Task: estimate the HSE06 hybrid DFT result for the (101̄) surface of ferrous oxide (FeO) [C2/c] (FeO termination above FeO, from the bulk band edges).
Answer: ionisation energy 4.24 eV

Task: estimate the HSE06 hybrid DFT result for the (011̄2) surface of hematite (iron sesquioxide) (O termination above Fe, from the bulk band edges).
Answer: ionisation energy 6.93 eV
When Fe2O3 (hematite (alpha, corundum type), R-3c) is measured, the ionisation energy is 6.6 eV (film, photoelectron spectroscopy).

Task: estimate the r2SCAN+U result for the (201̄) surface of NiMn₄O₈ [C2/m] (half a layer of Ni termination above 2 O, from the bulk band edges).
Answer: ionisation energy 5.38 eV

Q: What does r2SCAN meta-GGA give for the (110) surface of Sr₃MoN₄ [C2/c] (half a layer of N termination above N, from the bulk band edges)?
A: The ionisation energy is 4.55 eV.

Q: What does r2SCAN meta-GGA give for the (110) surface of AgCuIn₂S₄ [I4̄] (CuInS₂ termination above S, from the bulk band edges)?
A: The ionisation energy is 5.46 eV.

Task: estimate the r2SCAN meta-GGA result for the (110) surface of Cu₂GaBSe₄ [I4̄] (Se termination above CuGa, from the bulk band edges).
Answer: ionisation energy 5.06 eV

Task: estimate the HSE06 hybrid DFT result for the (110) surface of Ba2MnTaO6 [I4/mmm] (ending in Ba2O2 over MnTaO4, from the bulk band edges).
Answer: ionisation energy 3.48 eV

Q: What does HSE06 hybrid DFT give for the (100) surface of Nb₃Se₅Cl₇ [P2₁/m] (2 Cl termination above Se, Nb and Se₂Cl, from the bulk band edges)?
A: The ionisation energy is 6.43 eV.